monoclinic Al2Cs2P2S in C2/m ((001) in-plane biaxial strain of -2%) was studied in DFT-HSE06, where its lattice constant a equals 12.86 Å, its lattice constant b equals 3.899 Å, its lattice constant c equals 8.777 Å, its density equals 3.594 g/cm³, its mean distance to the nearest neighbour equals 2.613 Å and its shortest distance from Cs to its first shell of neighbours equals 3.374 Å. Within rev-vdW-DF2, tetragonal CoFe2Pt2 in I4mm is found to have a calculated band gap of 0.00 eV. Within DFT-r2SCAN, orthorhombic AlInMg6 in Amm2 is found to have an electron-phonon coupling constant λ of 0.414 and an electrons' mean free path at 300 K of 12.79 nm. hexagonal manganese germanium nitride (MnGeN2) in P63/mmc was studied in DFT-PBEsol, where its bulk modulus equals 177 GPa. Within DFT-PBEsol, rhombohedral MgS2Se2Zn3 in R-3m is found to have a formation energy of -0.70 eV per atom. cubic AlFrO2 in Fd-3m was studied in DFT-PBEsol, where its shear modulus (Hill average) equals 48.67 GPa, its Young's modulus (Hill average) equals 125.3 GPa, its Poisson's ratio (Hill average) equals 0.288, its longitudinal speed of sound in a polycrystal equals 4.881 km/s and its transverse speed of sound in a polycrystal equals 2.665 km/s. tetragonal CaRhSi in P4/nmm was studied in PBEsol+U, where its calculated band gap equals 0.00 eV. Within DFT-PBEsol, trigonal CdMg2O3 in P-3m1 (P = 4 GPa) (remark: doubtful) is found to have a lattice thermal conductivity along the c axis at 300 K of 8.723 W/(m K). rhombohedral Bi2GeSe4 in R-3m was studied in rVV10, where its calculated band gap equals 0.31 eV. hexagonal Al3RhSn2Y3 in P-62m was studied in MACE-MPA-0 (machine-learned potential), where its bulk modulus equals 80 GPa. orthorhombic Pd2Zr in Fddd was studied in PET-OMat-S (machine-learned potential), where its formation energy equals -0.77 eV per atom. tetragonal Ba2F2OSe2Zn2 in I4/mmm was studied in DFT-r2SCAN (remark: without LO-TO splitting), where its highest zone-center phonon frequency equals 339 cm⁻¹. Within DFT-r2SCAN, NiRu3Co4 in C222 is found to have a density of 10.31 g/cm³, a mean distance to the nearest neighbour of 2.537 Å, a lattice constant a of 5.115 Å, a lattice constant b of 7.344 Å, a lattice constant c of 5.124 Å and a mean distance from the Ru site to its 12 nearest neighbours of 2.574 Å. Measurements on HgS (F-43m) find an optical gap of 0.54 eV (film, absorption edge from transmission and reflection). Within revPBE0, metacinnabar (mercury(II) sulfide) is found to have a calculated smallest direct gap of 1.142 eV. triclinic Ag2AlCdGaS8Zn3 in P1 was studied in DFT-HSE06, where its calculated band gap equals 2.89 eV. Within DFT-r2SCAN, ZrTe in P-6m2 (+1.5% uniaxial strain along [11-20], other dimensions held) is found to have a density of states within about 0.2 eV of the Fermi level of 0.147 states/eV per atom, an energy relative to the unstrained cell of 2.197 meV/atom and a uniaxial stress, positive in tension of 1.939 GPa. tetragonal AgMgZn2 in I4/mmm was studied in DFT-HSE06, where its lowest optical phonon at the zone centre (negative if imaginary) equals 108.6 cm⁻¹. rhombohedral CdMg3SeTe3 in R3m (P = 2 GPa) was studied in revPBE0, where its calculated band gap equals 2.96 eV. Within PBEsol+DMFT, cubic MgRh2Si in Fm-3m is found to have a largest lasting moment of a d shell in the paramagnet of 0.048 μB, a largest instantaneous moment of a d shell of 1.090 μB and a mass enhancement of the quasiparticles of 1.075. Within mBEEF, monoclinic Br3CsF6Rb2 in C2/m is found to have a mean electron effective mass of 1.10 electron masses. Within MACE-MPA-0 (machine-learned potential), orthorhombic As4AuGa2In in Pmm2 is found to have a lowest optical phonon at the zone centre (negative if imaginary) of 43.43 cm⁻¹. Within r²SCAN+SOC, tetragonal Ge2PdYZn in I-4m2 (fixed YPdZnSi2 cell) is found to have a density of states within about 0.2 eV of the Fermi level of 0.188 states/eV per atom. ZnPb3S2Se2 in Pmm2 was studied in HISS, where its calculated band gap equals 0.67 eV. Within DFT-PBEsol, hexagonal InMg2N in P63/mmc is found to have a density of states within about 0.2 eV of the Fermi level of 0.280 states/eV per atom, a shear modulus (Hill average) of 24.21 GPa, a Young's modulus (Hill average) of 64.48 GPa, an elastic constant C11 of 168.4 GPa, an elastic constant C12 of 46.94 GPa and an elastic constant C13 of 16.94 GPa.